Calculated properties

formula  symmetry  system  theory  remark  result  experiment
RuB2  Pmmn  +1% biaxial strain in the (010) plane  CHGNet 0.3.0 (machine-learned potential)  -  atomic volume 9.2 Å³ per atom  unstrained RuB2 (Pmmn): volume = 8.97 Å³/atom (diffraction)
Ga3AlN4  Cm  -  r²SCAN  -  atomic volume 11.8 Å³ per atom  -
HfSnPt2Se8  P2/m  -  HISS  -  calculated energy band gap 1.09 eV  -
SnZrI5Cl  P1  -  GGA-PBEsol  -  atomic volume 37.5 Å³ per atom  -
Mg4Pd2GaAl  P-6m2  -  GGA-PBEsol  -  bulk modulus 81 GPa  -
Cd2Zn2STe2Se  Pm  -  GGA-PBEsol  doubtful: the gap is so narrow that the bands may be crossed or inverted  calculated minimum direct band gap 0.135 eV  -
YZnAsO  R-3m  -  BLYP  -  m_e* 0.79 mₑ  -
Sc6AlGaSi4  C2/m  -1.6% (001) biaxial strain  GGA-PBEsol  -  lowest zone-centre optic mode frequency (negative when imaginary) 114.8 cm⁻¹  -
CdHg2Be2Te5  R3m  -  r²SCAN  -  E_f -0.29 eV/atom  -
Ag2GeTe2Se  Cmc21  -  r2SCAN+rVV10  -  E_f -0.08 eV/atom  -
LaCd2HgSi  I4mm  -  HISS  -  calculated energy band gap 0.00 eV  -
CdPb2Se3  P-3m1  -  SevenNet-l3i5 (machine-learned potential)  -  atomic volume 27.7 Å³ per atom  -